Calculated properties

B2 ScPt in Pm-3m was studied in r²SCAN, where its ΔEf equals -1.32 eV per atom. Measurements on ScPt (Pm-3m) find a formation enthalpy of -209.6 kJ/mol.